Calculated properties

Formula  Space group  Case  Method  Result  observed
CdI2-type YbI2  -  temperature: 300  r2SCAN+rVV10  lattice thermal conductivity in its best direction at 300 K by the Boltzmann equation in r2SCAN 2.51 W/(m K); mean lattice thermal conductivity with one isotope of each element at 300 K by the Boltzmann equation in r2SCAN 1.88 W/(m K); share of the heat-carrying phonons' scattering that is by four-phonon collisions at 300 K by the Boltzmann equation in r2SCAN 13.0 %; free path beyond which half of the heat is carried at 300 K by the Boltzmann equation in r2SCAN 25.9 nm; lattice thermal conductivity along a at 300 K by the Boltzmann equation in r2SCAN 2.51 W/(m K); lattice thermal conductivity along b at 300 K by the Boltzmann equation in r2SCAN 2.51 W/(m K)  -
trigonal Li2 O4 Si1 Sr1  P3121, trigonal  -  r²SCAN  lattice thermal conductivity in its best direction at 300 K by the Boltzmann equation in r2SCAN 3.90 W/(m K)  -
tetragonal LaVO4  I41/amd, tetragonal  -  r²SCAN  lattice thermal conductivity in its best direction at 300 K by the Boltzmann equation in r2SCAN 9.97 W/(m K)  -
orthorhombic La1 O9 Sb3  Cmcm, orthorhombic  -  r²SCAN  lattice thermal conductivity in its best direction at 300 K by the Boltzmann equation in r2SCAN 8.89 W/(m K)  -
orthorhombic Bi2 O5 Ti1  Cmc21, orthorhombic  -  r²SCAN  lattice thermal conductivity in its best direction at 300 K by the Boltzmann equation in r2SCAN 1.56 W/(m K)  -
trigonal Ba3 Ga3 O14 Si2 Ta1  P321, trigonal  -  r²SCAN  lattice thermal conductivity in its best direction at 300 K by the Boltzmann equation in r2SCAN 4.00 W/(m K)  -
AgInTeSe  I212121  -  r2SCAN+rVV10  lattice thermal conductivity in its best direction at 300 K by the Boltzmann equation in r2SCAN 0.77 W/(m K)  -
tetragonal In2 S8 Zn5  I-4m2, tetragonal  -  r²SCAN  lattice thermal conductivity in its best direction at 300 K by the Boltzmann equation in r2SCAN 10.41 W/(m K)  -
rhombohedral Li4 P2 Sr1  R-3m, rhombohedral  -  r2SCAN+rVV10  lattice thermal conductivity in its best direction at 300 K by the Boltzmann equation in r2SCAN 4.49 W/(m K)  -
monoclinic P2 Se6 Sr2  P21/c, monoclinic  -  r2SCAN+rVV10  lattice thermal conductivity in its best direction at 300 K by the Boltzmann equation in r2SCAN 1.56 W/(m K)  -
chalcopyrite CuGaTe2  -  temperature: 300  r²SCAN  lattice thermal conductivity in its best direction at 300 K by the Boltzmann equation in r2SCAN 11.89 W/(m K); mean lattice thermal conductivity with one isotope of each element at 300 K by the Boltzmann equation in r2SCAN 12.13 W/(m K); share of the heat-carrying phonons' scattering that is by four-phonon collisions at 300 K by the Boltzmann equation in r2SCAN 14.9 %; free path beyond which half of the heat is carried at 300 K by the Boltzmann equation in r2SCAN 173.4 nm; lattice thermal conductivity along a at 300 K by the Boltzmann equation in r2SCAN 11.89 W/(m K); lattice thermal conductivity along b at 300 K by the Boltzmann equation in r2SCAN 11.89 W/(m K)  thermal conductivity 7.4 W/(m K) (300 K)
corundum-type Mg4Ta2O9  P-3c1, trigonal  -  r²SCAN  lattice thermal conductivity in its best direction at 300 K by the Boltzmann equation in r2SCAN 8.20 W/(m K)  -
trigonal Ca1 O6 Pb1 Te1  P312, trigonal  -  r²SCAN  lattice thermal conductivity in its best direction at 300 K by the Boltzmann equation in r2SCAN 6.53 W/(m K)  -
orthorhombic Al4 As4 Cd1 Se1  Imm2, orthorhombic  temperature: 300  r²SCAN  lattice thermal conductivity in its best direction at 300 K by the Boltzmann equation in r2SCAN 17.38 W/(m K); mean lattice thermal conductivity with one isotope of each element at 300 K by the Boltzmann equation in r2SCAN 12.96 W/(m K); share of the heat-carrying phonons' scattering that is by four-phonon collisions at 300 K by the Boltzmann equation in r2SCAN 11.1 %; free path beyond which half of the heat is carried at 300 K by the Boltzmann equation in r2SCAN 154.1 nm; lattice thermal conductivity along a at 300 K by the Boltzmann equation in r2SCAN 17.38 W/(m K); lattice thermal conductivity along b at 300 K by the Boltzmann equation in r2SCAN 8.23 W/(m K)  -
hexagonal B1 Ba3 Bi1 O3  P63/mmc, hexagonal  -  r2SCAN+rVV10  lattice thermal conductivity in its best direction at 300 K by the Boltzmann equation in r2SCAN 1.89 W/(m K)  -
tetragonal O4 Sn2 Ti1  P42/mbc, tetragonal  temperature: 300  r²SCAN  lattice thermal conductivity in its best direction at 300 K by the Boltzmann equation in r2SCAN 5.68 W/(m K); mean lattice thermal conductivity with one isotope of each element at 300 K by the Boltzmann equation in r2SCAN 3.38 W/(m K); share of the heat-carrying phonons' scattering that is by four-phonon collisions at 300 K by the Boltzmann equation in r2SCAN 12.9 %; free path beyond which half of the heat is carried at 300 K by the Boltzmann equation in r2SCAN 25.4 nm; lattice thermal conductivity along a at 300 K by the Boltzmann equation in r2SCAN 2.19 W/(m K); lattice thermal conductivity along b at 300 K by the Boltzmann equation in r2SCAN 2.19 W/(m K)  -
Sr2CaAs2  Ibam  -  r2SCAN+rVV10  lattice thermal conductivity in its best direction at 300 K by the Boltzmann equation in r2SCAN 1.81 W/(m K)  -
monoclinic Sr2SiO4  -  -  r²SCAN  lattice thermal conductivity in its best direction at 300 K by the Boltzmann equation in r2SCAN 2.35 W/(m K)  -
Mg2InAsN4  Pmn21  -  r²SCAN  lattice thermal conductivity in its best direction at 300 K by the Boltzmann equation in r2SCAN 39.44 W/(m K)  -
diopside (CaMgSi2O6)  C2/c, monoclinic  -  r²SCAN  lattice thermal conductivity in its best direction at 300 K by the Boltzmann equation in r2SCAN 10.58 W/(m K)  -
orthorhombic Si1 Te1  Cmc21, orthorhombic  -  r2SCAN+D4  lattice thermal conductivity in its best direction at 300 K by the Boltzmann equation in r2SCAN 14.32 W/(m K); rise in the lattice thermal conductivity in r2SCAN with dispersion forces at 300 K with one isotope of each element 4.89 %  -
Mg2Cd3Se5  I-4m2  -  r2SCAN+rVV10  lattice thermal conductivity in its best direction at 300 K by the Boltzmann equation in r2SCAN 5.23 W/(m K); rise in the lattice thermal conductivity in r2SCAN with dispersion forces at 300 K with one isotope of each element 2.27 %  -
hexagonal La3 Rh1 S7 Zn1  P63, hexagonal  -  r²SCAN  lattice thermal conductivity in its best direction at 300 K by the Boltzmann equation in r2SCAN 3.45 W/(m K)  -
MgHgSi2P4  I-4  -  r²SCAN  lattice thermal conductivity in its best direction at 300 K by the Boltzmann equation in r2SCAN 7.28 W/(m K); rise in the lattice thermal conductivity in r2SCAN at 300 K with one isotope of each element 1.3 %  -
orthorhombic Cu2 Se1 Si1 Te2  Cmc21, orthorhombic  -  r²SCAN  lattice thermal conductivity in its best direction at 300 K by the Boltzmann equation in r2SCAN 5.14 W/(m K)  -
tetragonal B1 Cu2 In1 Se4  I-4, tetragonal  -  r2SCAN+rVV10  lattice thermal conductivity in its best direction at 300 K by the Boltzmann equation in r2SCAN 3.74 W/(m K)  -
tetragonal ordered Mg0.2Cd0.8S  I-4, tetragonal  -  r2SCAN+rVV10  lattice thermal conductivity in its best direction at 300 K by the Boltzmann equation in r2SCAN 7.32 W/(m K)  -
rhombohedral ordered Mg0.5Hg0.5Te  R3m, rhombohedral  -  r²SCAN  lattice thermal conductivity in its best direction at 300 K by the Boltzmann equation in r2SCAN 2.04 W/(m K)  -
monoclinic Cu2 Ga2 S3 Se1  C2, monoclinic  -  r²SCAN  lattice thermal conductivity in its best direction at 300 K by the Boltzmann equation in r2SCAN 9.72 W/(m K)  -
tetragonal Ag2 B1 In1 Se4  I-4, tetragonal  -  r²SCAN  lattice thermal conductivity in its best direction at 300 K by the Boltzmann equation in r2SCAN 0.58 W/(m K)  -
monoclinic Ag1 Cd1 Ga1 Te3  Cc, monoclinic  temperature: 300  r2SCAN+rVV10  lattice thermal conductivity in its best direction at 300 K by the Boltzmann equation in r2SCAN 1.72 W/(m K); mean lattice thermal conductivity with one isotope of each element at 300 K by the Boltzmann equation in r2SCAN 1.59 W/(m K); share of the heat-carrying phonons' scattering that is by four-phonon collisions at 300 K by the Boltzmann equation in r2SCAN 25.0 %; free path beyond which half of the heat is carried at 300 K by the Boltzmann equation in r2SCAN 94.2 nm; lattice thermal conductivity along a at 300 K by the Boltzmann equation in r2SCAN 1.55 W/(m K); lattice thermal conductivity along b at 300 K by the Boltzmann equation in r2SCAN 1.51 W/(m K)  -
rock-salt SrO  Fm-3m, cubic  temperature: 300  r²SCAN  lattice thermal conductivity in its best direction at 300 K by the Boltzmann equation in r2SCAN 13.35 W/(m K); mean lattice thermal conductivity with one isotope of each element at 300 K by the Boltzmann equation in r2SCAN 13.40 W/(m K); share of the heat-carrying phonons' scattering that is by four-phonon collisions at 300 K by the Boltzmann equation in r2SCAN 12.1 %; free path beyond which half of the heat is carried at 300 K by the Boltzmann equation in r2SCAN 99.1 nm; lattice thermal conductivity along a at 300 K by the Boltzmann equation in r2SCAN 13.35 W/(m K); lattice thermal conductivity along b at 300 K by the Boltzmann equation in r2SCAN 13.35 W/(m K)  thermal conductivity 10 W/(m K) (300 K)